Computed values

| Compound | Space group | Case | Theory | Remark | Result | observed |
|---|---|---|---|---|---|---|
| ordered AgAlSe₁.₅S₀.₅ | C2, no. 5 | - | DFT (LDA) | - | harmonic average of the effective mass of holes over crystal directions 0.410 m₀; ΔH_mix relative to AgAlSe₂ (I4̄2d) and AgAlS₂ (I4̄2d) 2.485 meV atom⁻¹ | - |
| SnSi₂Ge₃ | P3m1, no. 156 | neutral Sn-on-Ge antisite defect (SnGe) (next to 1 Si and 3 Sn), 24-atom supercell | DFT (PBEsol) | - | D(E) averaged from about 0.4 eV below to about 0.4 eV above E_F 0.125 states/eV per atom | - |
| (100) MnNaP surface | P4/nmm, no. 129 | 5.6 Å thick | DFT (PBE) | - | specific surface energy 0.94 J/m² | - |
| TiHf₂N₃ | Immm, no. 71 | substitutional Ta impurity at the Hf site (TaHf), Ta doping level: 25% | DFT (PBE) | - | lattice parameter a 3.141 Å; unit-cell edge length b 4.423 Å; lattice constant c 9.424 Å; mean dopant–neighbour distance over the 6 closest atoms 2.221 Å; atomic volume change ΔΩ/Ω_0 -1.516 % | - |
| (001) ordered Zr₀.₅Ti₀.₅O₂ surface | P2₁, no. 4 | 10.3 Å thick | DFT (r2SCAN) | - | average distance from each atom to its closest neighbor 1.970 Å; slab thickness between the outermost nuclei 9.384 Å; shortest interatomic distance 1.887 Å | - |
| GeSi2O6 | C2 | Al substituting for Si, 25% Al | HSE03 | - | calculated maximum gap around the Fermi energy 4.882 eV; calculated electronic gap between occupied and empty levels 0.000 eV; total spin magnetic moment of the cell 1 μ_B; maximum atom-resolved spin moment 0.238 μ_B | - |
| ZnGeAsP | I212121 | - | DFT (PBE) | - | ΔH_mix relative to ZnGeAs₂ (I4̄2d) and ZnGeP₂ (I4̄2d) 7.503 meV atom⁻¹ | - |
| WAlAs | I4mm | (110) surface, 9.3 Å film | DFT (PBE) | - | D(E) averaged from about 0.2 eV below to about 0.2 eV above E_F 0.591 states/eV per atom | - |
| (010) TaTiSi₄ surface | Amm2, no. 38 | 7.1 Å thick | PET-OMat-S (machine-learned potential) | - | specific surface energy 1.84 J/m² | - |
| InSc₂YN₄ | P2/m, no. 10 | neutral vacancy on the In sublattice (VIn), 32-atom supercell, elemental reference states | DFT (PBEsol) | - | defect formation enthalpy ΔH_f 4.85 eV | - |
| NiMoP | P6̄2m, no. 189 | substitutional Co impurity at the Ni site (CoNi), 1 out of 9 | DFT (PBEsol) | - | substitution energy -0.24 eV | - |
| ReW₂S₅Se | - | sheet | WC | doubtful | D(E) averaged from about 0.4 eV below to about 0.4 eV above E_F 0.392 states/eV per atom | - |
| In2AlN3 | - | (100) film, about 10 Å thick (on the ordered crystal's own axes), with Sc for the outermost In | DFT (PBE) | - | average distance from each atom to its closest neighbor 1.975 Å; out-of-plane distance between the outermost atoms 8.258 Å; distance from a substituted site to the nearest host atom in the film 2.017 Å | - |
| (111) vacancy-ordered double perovskite cesium hexaiodozirconate surface | - | 13.3 Å thick | HSE06@PBE | - | calculated energy gap 3.15 eV | - |
| (112̄0) AlWN₂ surface | P3m1, no. 156 | 8.9 Å thick | rSCAN | doubtful: it includes the strain energy of another functional's geometry | specific surface energy 1.32 J/m² | - |
| Mo2WS3Se3 | - | sheet | DFT (PBEsol) | doubtful: the cell and its end members may not have kept one structure | E_mix (reference: WSSe and MoSSe sheets of the same type) -1.989 meV atom⁻¹ | - |
| (110) zinc blende Si₀.₅Ge₀.₅ surface | - | 3.9-Å-thick slab passivated with hydrogen | HSE06@PBE | - | EA 2.49 eV | - |
| NiTiSi₂ | Pmn2₁, no. 31 | - | RPBE | doubtful: it includes the strain energy of another functional's geometry | E_f -0.50 eV per atom | - |
| (112̄0) cadmium tin diphosphide surface | R3m, no. 160 | 8.5 Å thick | DFT (PBE) | - | EA 4.56 eV | CdSnP2 (chalcopyrite, I-42d): electron affinity = 4.41 eV |
| inverse Heusler Mn2RuSi | F-43m | - | rev-vdW-DF2 | doubtful: the average over energy may be far from the value at the Fermi level itself, and can even change the other way | spin polarisation in the vicinity of the Fermi level 67.74 % | - |
| In2GaAlO6 | P-6m2 | Cd substituting for In, 1 in 6 | DFT (PBE) | - | total spin magnetic moment of the cell 0.997 μ_B; maximum atom-resolved spin moment 0.104 μ_B | - |
| (112̄0) TaTiC₂ surface | R3̄m, no. 166 | 7.7 Å thick | DFT (PBEsol) | - | D(E) averaged from about 0.2 eV below to about 0.2 eV above E_F 0.359 states/eV per atom | - |
| (0001) beta-trigermanium tetranitride surface | P6₃/m, no. 176 | 4.7 Å thick | PBE0@PBE | - | calculated energy gap 2.08 eV | - |
| AgNaClBr | R3m, no. 160 | - | DFT (PBE) | - | calculated energy gap 2.21 eV | - |
| (100) NiIrSi₂ surface | Pmn2₁, no. 31 | 5.2 Å thick | DFT (LDA) | - | work function 4.89 eV | - |
| (100) NbCuCs₂Se₄ surface | Fddd, no. 70 | 5.7 Å thick | DFT (PBE) | doubtful: it includes the strain energy of another functional's geometry | specific surface energy 0.72 J/m² | - |
| ordered Sc₀.₆Al₀.₂In₀.₂N | Cm, no. 8 | - | DFT (PBEsol) | - | B_0 207 GPa | - |
| (100) β-gallium sesquioxide surface | C2/m, no. 12 | 6.0 Å thick | DFT (LDA) | - | calculated E_g^dir 2.280 eV | bulk Ga2O3 (β, C2/m): smallest direct gap = 4.9 eV (ARPES) |
| LuAlO3 | R3c | - | SevenNet-l3i5 (machine-learned potential) | - | E_f -3.33 eV per atom | - |
| Sr2MgWO6 | I4/m | (100) surface, 11.1 Å film | DFT (r2SCAN) | - | specific surface energy 1.51 J/m² | - |
| silver indium ditelluride | Fdd2, no. 43 | - | PET-OMat-S (machine-learned potential) | - | volume per atom 35.1 Å³/atom | AgInTe2 (I-42d): volume = 33.02 Å³/atom (diffraction) |
| PbGeC₂ | P3m1, no. 156 | neutral vacancy on the Pb sublattice (VPb) (site 1 of 2), 32-atom supercell, elemental reference states | RPBE | doubtful: it includes the strain energy of another functional's geometry | defect formation enthalpy ΔH_f 3.27 eV | - |